DFT results

| Crystal | Symmetry | Case | experimental value | Method | Remark | Result |
|---|---|---|---|---|---|---|
| Zr₆O₃N | #155 | R32 order with 0% unlike pairs | - | SevenNet-l3i5 (machine-learned potential) | - | E_f -1.91 eV/atom |
| Cr₃Pt | #221 | - | - | r2SCAN meta-GGA | - | density of states within about 0.2 eV of the Fermi energy 1.102 states/eV per atom; average Fermi velocity 4.000 10⁵ m/s; arithmetic mean of the Voigt and Reuss shear moduli 130.4 GPa; Hill Young's modulus E_H 339.5 GPa; C11 387.1 GPa; C12 233.0 GPa |
| RhPdIn2 | P4/mmm | P4/mmm order with 67% unlike pairs | - | GGA-PBEsol | doubtful | density of states within about 0.4 eV of the Fermi energy 0.466 states/eV per atom; relative energy vs. Fm3̄m ordering -12.59 meV atom⁻¹ |
| ScCuGa₂ | #63 | - | - | r2SCAN+SOC | - | volume 15.9 Å³ per atom |
| ZrTi₂Pt₂NiGe₃ | #44 | - | - | HSE06 hybrid DFT | - | volume 17.2 Å³ per atom |
| C14 TiCr₂ | #194 | -2% biaxial strain in the (0001) plane | unstrained TiCr2 (P63/mmc): volume = 14.05 Å³/atom (diffraction) | HISS | - | volume 12.6 Å³ per atom |
| Sr₆Pt₂Au | #162 | -1.2% biaxial strain in the (0001) plane | - | optB88-vdW | - | calculated band-gap energy 0.00 eV |
| AgNaIn₂Se₄ | #121 | - | - | HSE06 hybrid DFT | - | calculated band-gap energy 1.39 eV |